CuBi, Sb_{Bi} defect (11-fold site) in a sheet, 1 in 16; r2SCAN+SOC (remark: doubtful: it includes the strain energy of another functional's geometry); ΔE_sub -0.02 eV
Cd2OS (Cm), (010) surface, 9.7 Å film; PBEsol; surface formation energy 0.50 J m-2
In5P2As3 (C2), (100) surface, 9.5 Å film; HSE06; theoretical minimum direct band gap 1.459 eV; vs experiment: In5P2As3 (alloy, F-43m): band gap = 0.79 eV (film, 77 K, photoluminescence)
breyite (CaSiO3) (P-1), Sb substituting for Si (site 1 of 3), 1 in 6; LDA (remark: doubtful: it includes the strain energy of another functional's geometry); ΔE_sub 6.69 eV
Pt3Cu (P4/mmm), (110) surface, 3.9 Å film; HSE06; work function Φ 5.56 eV
Cr₂Ag₂SbS₆ (C2/m, monoclinic); LDA (remark: doubtful: the gap is so narrow that the bands may be inverted); effective mass of electrons 0.37 m_0
Co2Pt (I41/amd), (001) surface, 21.9 Å film; N12; net magnetization 1.27 μ_B/atom
Sb₆S₄Se₂Te₃ (Cm, monoclinic), 2D form, 1 layer; rVV10; cleavage energy E_cl 0.39 J m-2
Zr₄NiS₈(100) surface (C2/m, monoclinic), 12.5 Å film; HSE06; density of states within about 0.2 eV of the Fermi energy 0.242 states/eV per atom; electron spin polarization in an energy window around E_F -19.62 %; largest local spin magnetic moment μ_spin 1.417 μB
YSc₃In₄N₈ (R3m, rhombohedral); PBEsol; bulk modulus B_0 189 GPa
Ti₂PS₂ (R3̄m, rhombohedral); r2SCAN+D3(BJ); volume 17.5 Å3/atom
hafnium diboride (P3̄m1, trigonal), Sn_{Hf} defect, 1 in 18; HSE06; ΔE_sub 7.49 eV
H6CdI2C2N2O2 (P-1), neutral I vacancy, 30-atom cell, from the pure elements; r2SCAN+D3(BJ) (remark: doubtful: the cell isn't fully relaxed); E_f 3.11 eV
Zr4VCN4 (Cm), Hf substituting for Zr (site 4 of 4), 1 in 12; r2SCAN (remark: doubtful); ΔE_sub 0.09 eV
LaZn₂GaGe (Imm2, orthorhombic); LDA; density of states within about 0.2 eV of the Fermi energy 0.281 states/eV per atom
RuTlTeO₆ (P312, trigonal); HSE06; theoretical E_g 0.00 eV